DFT results

compound; space group; case; theory; remark; result; experiment
As2FeGaO6; R3, no. 146; fixed Sb2FeGaO6 cell; PBE+U; -; highest spin magnetic moment among all atomic sites 4.158 Bohr magnetons; -
Mg3ZnO4; Pm-3m, no. 221; -; RPBE; -; theoretical direct band gap 3.027 eV; -
WHf2SiO8; Pm, no. 6; under 1.5 GPa; DFT-r2SCAN; -; "a 4.675 Å; lattice parameter b 2.986 Å; c-axis length 9.374 Å; ρ_calc 8.845 g cm⁻³; mean nearest-neighbour distance 1.919 Å; shortest bond length from W to its first coordination sphere 1.942 Å"; -
CaHgGeSb2; P-6m2, no. 187; -; DFT-r2SCAN; -; ΔEf -0.2 eV/atom; -
Hf2ZrNbO8; Pmm2; -; DFT-PBEsol; -; mean atomic volume 11 Å3/atom; -
BiSbTe3; Cc, no. 9; -; DFT-PBE; doubtful: the gap is so narrow that the bands may be inverted; harmonic average of the effective mass of holes over crystal directions 0.567 mₑ; BiSbTe3 (R-3m): hole mass = 0.14 m_e (single crystal, cyclotron mass, field normal to sample surface, p-type metallic sample, Shubnikov-de Haas oscillations)
MoNbS4; -; sheet, on the lattice of MoVS4; PW91; -; DOS within ~0.2 eV of EF 0.609 states/eV per atom; -
InGaAl2N4; P-42m; -; DFT-PBEsol; without LO-TO splitting; top zone-centre optical mode 667 1/cm; -
Pd2NiZn; Pmm2, no. 25; -; SevenNet-0 (machine-learned potential); without LO-TO splitting; top zone-centre optical mode 212 1/cm; -
CuZr; Cm, no. 8; under uniaxial strain of +1.6% in the [100] direction; DFT-PBEsol; -; "maximum distance from Zr to its first-shell neighbors 3.325 Å; average Poisson strain -0.596 %"; -
Pt5SSe5Te4; P3m1; -; PBE+D3(BJ); -; mean atomic volume 21 Å3/atom; -
Si5C3; Pm, no. 6; under uniaxial strain of +2% in the [100] direction; MEAM (force field); -; mean atomic volume 13 Å3/atom; -
MoCo3GeSi3; R3, no. 146; under 2 GPa; DFT-PBEsol; -; "a 6.374 Å; c-axis length 8.113 Å; ρ_calc 7.498 g cm⁻³; mean nearest-neighbour distance 2.318 Å; shortest bond length from Mo to its first coordination sphere 2.424 Å; maximum distance from Mo to its first-shell neighbors 2.836 Å"; -
RbLaAu4O8; I-4, no. 82; (001) biaxial strain, ε = -1.2%; MACE-MPA-0 (machine-learned potential); -; "strain-induced change in total energy 1.821 meV atom⁻¹; avg. in-plane stress (+ = tension) -1.637 GPa"; -
4H-silicon carbide; -; initial space group P63mc, form 1; DFT (LDA); -; total-energy difference E − E_P3m1 -548.9 meV atom⁻¹; -
A15 trivanadium silicide; -; (111) biaxial strain, ε = -2%; PET-OMat-S (machine-learned potential); -; "strain-induced change in total energy 11.09 meV atom⁻¹; avg. in-plane stress (+ = tension) -7.129 GPa"; -
ScInN2; R-3m; -; GW (G0W0@PBE); -; theoretical band gap 2.9 eV; -
CdPSe3; -; two-dimensional (2D) nanosheet, ε_biax = +4% in plane; DFT-PBEsol; without LO-TO splitting; top zone-centre optical mode 466 1/cm; -
Na3Cl2Br; P-6m2, no. 187; -; SevenNet-0 (machine-learned potential); without LO-TO splitting; top zone-centre optical mode 209 1/cm; -
InAlSeTe; P3m1, no. 156; -; GW (G0W0@PBE); -; theoretical direct band gap 1.115 eV; -
Li2TaNbO6; Amm2, no. 38; (100) biaxial strain, ε = +1.5%; PET-OMat-S (machine-learned potential); -; "strain-induced change in total energy 2.151 meV atom⁻¹; avg. in-plane stress (+ = tension) 1.562 GPa"; -
rhombohedral KNbO3; R3m; -; vdW-DF-cx; -; mean atomic volume 13 Å3/atom; KNbO3 (P4mm): volume = 12.98 Å³/atom (diffraction)
TiCoIrAl; Pmmm, no. 47; -; DFT-PBE; -; maximum distance from Al to its first-shell neighbors 2.868 Å; -
ScAuGe; P63mc, no. 186; (11-20) biaxial strain, ε = +1%; DFT-r2SCAN; -; mean atomic volume 19 Å3/atom; unstrained ScAuGe (P63mc): volume = 18.34 Å³/atom (diffraction)
KSrZrNbO6; P4/nmm, no. 129; (001) biaxial strain, ε = +0.75%; DFT-PBEsol; doubtful; me* 0.43 mₑ; -
Cs2Pb2Br5I; Cmmm; -0.8% biaxial strain in the (010) plane; DFT (LDA); -; "strain-induced change in total energy 1.025 meV atom⁻¹; avg. in-plane stress (+ = tension) -0.526 GPa"; -
Cu6SeS5; Cm, no. 8; (010) biaxial strain, ε = -1.6%; DFT-r2SCAN; -; "maximum distance from Se to its first-shell neighbors 2.355 Å; strain perpendicular to the (010) plane 1.487 %"; -
VP2O7; P21/c; -0.8% biaxial strain in the (001) plane; DFT-PBEsol; -; mean atomic volume 13 Å3/atom; unstrained VP2O7 (P21): volume = 12.38 Å³/atom (diffraction)
fluorite CdF2; Fm-3m; +1.6% biaxial strain in the (111) plane; DFT-PBE; -; "lowest q = 0 optical phonon frequency ν_opt (minus sign if imaginary) 181.5 1/cm; orientationally averaged electronic relative permittivity εr,∞ 2.820; static refractive index n(0) averaged over directions 1.679; Δn (ne − no) 0.006"; unstrained CdF2 (Fm-3m): electronic permittivity = 2.4, refractive index = 1.56 (at 589 nm, 298 K)
InGaAlAs3; P63mc, no. 186; -; DFT-r2SCAN; -; theoretical direct band gap 0.588 eV; -
CsCuH4SO5; Cm, no. 8; -; MACE-MPA-0 (machine-learned potential); without LO-TO splitting; top zone-centre optical mode 3163 1/cm; -
MgZnSeTe; Pmm2, no. 25; (001) biaxial strain, ε = +0.5%; DFT-HSE06; -; theoretical direct band gap 2.234 eV; -